Calculated properties

We ran r²SCAN on the (1 0 1) orthorhombic Os3ReTaZrSc2 surface in Pmm2 and found that its surface energy is 2.8 J/m2.

As measured, In0.5Ga0.5N (alloy, wurtzite, P63mc) has a band gap of 1.75 eV (film, 295 K, optical absorption). When tetragonal ordered In0.5Ga0.5N in P-42_1m is calculated with r²SCAN, the computed band gap is 0.4 eV.

We ran r²SCAN+rVV10 on rhombohedral W2NbSe2S3Cl in R3m and found that its shear modulus is 38 GPa and its Young's modulus is 92 GPa.

We ran r²SCAN on orthorhombic Ag2Mg10La in Fmmm and found that its volume is 23 Å³/atom.

We ran r²SCAN on the (1 0 0) triclinic W2ULi2O10 surface in P-1 and found that its ionization energy is 7.5 eV.

We ran r²SCAN+rVV10 on the (0001) rhombohedral Th2CaN3F surface in R-3m and found that its semilocal ionisation energy is 3.02 eV and its semilocal electron affinity is 1.42 eV.

We ran r²SCAN on monoclinic HfGaGdCaO6 in Pc (remark: the magnetic order is undecided) and found that its net moment is 0.7 μB/atom.

When Ba31O30(OH)Br in P1 is calculated with PBE0, the net moment is 0.0 μB/atom.

We ran r²SCAN+rVV10 on tetragonal Re2W3Ta2Sc2 in I4/mmm and found that its volume is 17 Å³/atom.

When rhombohedral ordered MgSe1.5S0.5 in R-3 is calculated with SCAN, the volume is 22 Å³/atom.

We ran r²SCAN on the (0 0 1) tetragonal Al5Rh3NiO surface in P-4m2 and found that its surface energy is 0.1 J/m2.

We ran r²SCAN+U on triclinic Cr2Ni8O11 in P-1 and found that its density is 6.24 g/cm³ and its energy above competing phases is 28 meV/atom.